{"compound": "matlockite-type BaClF", "space_group": "P4/nmm", "method": "PBEsol", "longitudinal acoustic velocity (vL) [km/s]": 4.00, "shear sound velocity [km/s]": 2.09, "Debye temperature θD [K]": 246}
{"compound": "rock-salt SmS", "system": "4f electrons in the valence", "method": "r2SCAN+rVV10", "longitudinal acoustic velocity (vL) [km/s]": 4.37, "shear sound velocity [km/s]": 2.65, "Debye temperature θD [K]": 293, "experiment": "longitudinal speed of sound = 4171 m/s (NaCl type, polycrystal), transverse speed of sound = 2533 m/s (NaCl type, polycrystal), Debye temperature = 269 K (NaCl type, calorimetric)"}
{"compound": "gamma-CuI", "space_group": "F-43m", "method": "rev-vdW-DF2", "longitudinal acoustic velocity (vL) [km/s]": 3.27, "shear sound velocity [km/s]": 1.56, "Debye temperature θD [K]": 171, "experiment": "longitudinal speed of sound = 2.797 km/s (zincblende, single crystal, 300 K, Hill average of single-crystal constants, ultrasonic pulse), Debye temperature = 181 K (zincblende)"}
{"compound": "La3Te4", "space_group": "I-43d", "method": "r2SCAN+rVV10", "longitudinal acoustic velocity (vL) [km/s]": 3.65, "shear sound velocity [km/s]": 1.92, "Debye temperature θD [K]": 201, "experiment": "Debye temperature = 205 K (calorimetric, low-temperature heat capacity)"}
{"compound": "hexagonal WC", "space_group": "P-6m2", "method": "OFR2", "longitudinal acoustic velocity (vL) [km/s]": 7.05, "shear sound velocity [km/s]": 4.27, "Debye temperature θD [K]": 641, "experiment": "longitudinal speed of sound = 6655 m/s, transverse speed of sound = 4.4 km/s (ceramic, 98.5% dense, sound velocity measurement), Debye temperature = 453 K"}
{"compound": "orpiment (As2S3)", "method": "r2SCAN+D3", "longitudinal acoustic velocity (vL) [km/s]": 3.33, "shear sound velocity [km/s]": 1.98, "Debye temperature θD [K]": 209, "experiment": "As2S3 (amorphous): longitudinal speed of sound = 2.58 km/s (290 K), transverse speed of sound = 1.49 km/s (290 K), Debye temperature = 450 K (calorimetric, glass, from Cp-T curves up to Tg, ±50 K, heat capacity curves)"}
{"compound": "tephroite (Mn2SiO4)", "method": "r²SCAN", "longitudinal acoustic velocity (vL) [km/s]": 6.88, "shear sound velocity [km/s]": 3.50, "Debye temperature θD [K]": 514, "experiment": "longitudinal speed of sound = 6.988 km/s (olivine, single crystal, 298 K, Hill average of single-crystal constants, resonance), transverse speed of sound = 3.634 km/s (300 K, isotropic average, from elastic constants), Debye temperature = 535 K (300 K, from elastic constants, derived from measured elastic moduli at T)"}
{"compound": "half-Heusler BiPtLu", "method": "PBE", "longitudinal acoustic velocity (vL) [km/s]": 3.37, "shear sound velocity [km/s]": 1.77, "Debye temperature θD [K]": 202, "experiment": "Debye temperature = 190 K (cubic half-Heusler, calorimetric, specific heat)"}
{"compound": "monoclinic CsH2PO4", "space_group": "P21/m", "method": "optB86b-vdW", "longitudinal acoustic velocity (vL) [km/s]": 3.50, "shear sound velocity [km/s]": 1.86, "Debye temperature θD [K]": 245}
{"compound": "barium iridium oxide BaIrO3", "space_group": "Pm-3m", "method": "r2SCAN+D4", "longitudinal acoustic velocity (vL) [km/s]": 5.43, "shear sound velocity [km/s]": 2.83, "Debye temperature θD [K]": 401, "experiment": "BaIrO3 (3C): Debye temperature = 335 K (calorimetric, low-temperature specific heat)"}
{"compound": "kagome Fe3Sn2", "space_group": "R-3m", "method": "AM05", "longitudinal acoustic velocity (vL) [km/s]": 4.84, "shear sound velocity [km/s]": 2.74, "Debye temperature θD [K]": 363}
{"compound": "indium arsenide InAs", "method": "revPBE", "longitudinal acoustic velocity (vL) [km/s]": 3.87, "shear sound velocity [km/s]": 2.18, "Debye temperature θD [K]": 230, "experiment": "longitudinal speed of sound = 4.2 km/s, transverse speed of sound = 2.35 km/s, Debye temperature = 249 K (bulk value)"}
{"compound": "potassium chloride KCl", "method": "vdW-DF3-opt2", "longitudinal acoustic velocity (vL) [km/s]": 4.13, "shear sound velocity [km/s]": 2.30, "Debye temperature θD [K]": 234, "experiment": "longitudinal speed of sound = 3.88 km/s (sylvite), transverse speed of sound = 2.18 km/s (sylvite, isotropic polycrystal average), Debye temperature = 230 K (approximate)"}
{"compound": "skutterudite IrSb3", "method": "revPBE", "longitudinal acoustic velocity (vL) [km/s]": 4.40, "shear sound velocity [km/s]": 2.57, "Debye temperature θD [K]": 285, "experiment": "longitudinal speed of sound = 4675 m/s (skutterudite, 298 K, ultrasonic), transverse speed of sound = 2717 m/s, or 2.717 km/s (skutterudite, 298 K, ultrasonic), Debye temperature = 303 K (skutterudite)"}
{"compound": "antifluorite Mg2Ge", "space_group": "Fm-3m", "method": "vdW-DF-cx", "longitudinal acoustic velocity (vL) [km/s]": 5.97, "shear sound velocity [km/s]": 3.79, "Debye temperature θD [K]": 445, "experiment": "Debye temperature = 363 K (300 K)"}
{"compound": "CeTe3", "space_group": "Cmcm", "method": "AM05", "longitudinal acoustic velocity (vL) [km/s]": 2.30, "shear sound velocity [km/s]": 1.35, "Debye temperature θD [K]": 104}